fcc Ta; GGA-PBEsol; volume per atom 18.2 Å^3/atom [lab value: Ta (P-421m): volume = 18.41 Å³/atom (diffraction)]
PuCoC2 (Amm2), +1.5% biaxial strain in the (001) plane; LDA; magnetic moment 1.17 μB per atom
Ba2AgSbO6 (I4/m); SevenNet-0+D3(BJ) (machine-learned potential); lowest zone-center optical phonon frequency (negative if imaginary) 91.13 cm⁻¹
CaPt6B2 (P6/mmm), at p = 3 GPa; r²SCAN; volume strain εV -1.589 %
ordered Al0.5Ga0.5 (R-3m), -1% (0001) biaxial strain; AM05; density of states N(E) averaged over approximately EF ± 0.2 eV 0.395 states/eV per atom; average band velocity magnitude at EF 14.10 10⁵ m/s
VGa2O4 (Imma); GGA-PBEsol; magnetic moment 0.38 μB per atom
MoGeO2 (P3m1); r2SCAN+rVV10; density 6.910 g/cm3; mean NN distance 2.020 Å; a-axis lattice constant 2.799 Å; cell length c 7.105 Å; mean radius of the first coordination shell around the germanium site 1.968 Å
Ge2Ga2Te5 (P-3m1), +1% (0001) biaxial strain; LDA; density of states N(E) averaged over approximately EF ± 0.2 eV 0.347 states/eV per atom
NbGeC2 (P3m1); r²SCAN; density 5.984 g/cm3; mean NN distance 2.025 Å; a-axis lattice constant 3.303 Å; cell length c 22.27 Å; Ge-site bond length averaged over the 4 nearest neighbours 2.010 Å
BaPbHf2O6 (Pmm2), +6.75% shear strain between [001] and [010]; GGA-PBEsol; energy relative to the unstrained structure 14.18 meV atom⁻¹; σ_shear 4.759 GPa
YInGaN3 (Imm2); r2SCAN+rVV10; electron band mass 0.13 m_e
SrPdCl6 (R-3m); r2SCAN+D3(BJ); computed bandgap 0.90 eV
SrAlB2O6 (R-3), at 2 GPa; MACE-MPA-0 (machine-learned potential); volume per atom 11.2 Å^3/atom
Cu3AsTe4 (I-42m), on the lattice of Cu3SbTe4; HSE; density of states N(E) averaged over approximately EF ± 0.2 eV 0.164 states/eV per atom
MnN2Se2 (P-3m1), +1.5% (0001) biaxial strain; vdW-DF2; magnetic moment 0.58 μB per atom
InGa3AlSb5 (Cm); GGA-PBEsol (remark: doubtful: it relaxed to a cell whose proportions differ from the given one's by over 8%); volume per atom 29.9 Å^3/atom
RhCoCdAl (F-43m); GGA-PBEsol; density of states N(E) averaged over approximately EF ± 0.2 eV 0.573 states/eV per atom; average band velocity magnitude at EF 3.867 10⁵ m/s; arithmetic mean of the Voigt and Reuss shear moduli 62.88 GPa; Hill-averaged Young's modulus 168.8 GPa; c11 238.6 GPa; c12 148.0 GPa
MgLa2CoAg (P4/mmm); r²SCAN; volume per atom 26.6 Å^3/atom
AgAuCu4 (C2/m), ε_[010] = -0.5%, uniaxial; r²SCAN; volume per atom 13.5 Å^3/atom
Cd4ZnS4Te (Imm2); PET-OMAD-S (machine-learned potential); arithmetic mean of the Voigt and Reuss shear moduli 11.69 GPa; Hill-averaged Young's modulus 32.84 GPa; Poisson's ratio (Voigt–Reuss–Hill average) 0.405; longitudinal wave velocity of the polycrystalline aggregate 3.792 km s⁻¹; polycrystalline shear wave velocity 1.518 km s⁻¹; θD from elastic constants 174.5 K
B5PAs3Sb (R3m), -1% (0001) biaxial strain; MACE-MPA-0 (machine-learned potential); energy relative to the unstrained structure 2.650 meV atom⁻¹; average of the two in-plane principal stresses (tension taken as positive) -2.946 GPa
Ag2CuAl2 (I4mm); HSE; computed bandgap 0.00 eV
HfBi (P63/mmc); GGA-PBEsol; volume per atom 25.5 Å^3/atom
In3AlP3As (P3m1), biaxially strained by -2.25% in the (0001) plane, cell otherwise fixed; r²SCAN; electron band mass 0.11 m_e